First-principles data

barium vanadium tungsten oxide Ba₂VWO₆ [Fm3̄m]
functional: HSE06 hybrid DFT
volume: 13.3 Å³ per atom

Ge₃SiTe₅ [P3̄]
functional: r²SCAN+rVV10
volume: 28.6 Å³ per atom

L10 MnPd
functional: r2SCAN meta-GGA
volume: 14.7 Å³ per atom
experiment: volume 14.84 Å³/atom (diffraction)

Nb₃Cr₂In intermetallic [Pmma]
functional: r2SCAN meta-GGA
volume: 16.8 Å³ per atom

Cu2MgSiSe4 [I-4]
functional: r2SCAN meta-GGA
volume: 22.0 Å³ per atom
experiment: Cu2MgSiSe4 (Pmn21): volume 21.98 Å³/atom (293 K, diffraction)

lanthanum silver antimonide LaAg₃Sb₂ [P4/nmm]
functional: r²SCAN+rVV10
volume: 23.3 Å³ per atom

magnesium scandium aluminum nitride Mg₃ScAlN₄ [Pnnm]
functional: r2SCAN meta-GGA
volume: 12.0 Å³ per atom

manganese tantalum niobium sulfide MnTaNb₂S₆ [C222₁]
functional: r²SCAN+rVV10
volume: 18.4 Å³ per atom

niobium silicide Nb₂Si [Pnma]
functional: r2SCAN meta-GGA
volume: 16.5 Å³ per atom

TaNb2Te5 [C2/m]
functional: rev-vdW-DF2
volume: 25.5 Å³ per atom

titanium ruthenium osmium antimonide Ti₃Ru₃OsSb₂ [R3m]
functional: r2SCAN meta-GGA
volume: 16.3 Å³ per atom

lanthanum niobium sulfide LaNbS₄ [P1̄]
functional: r²SCAN+rVV10
volume: 21.5 Å³ per atom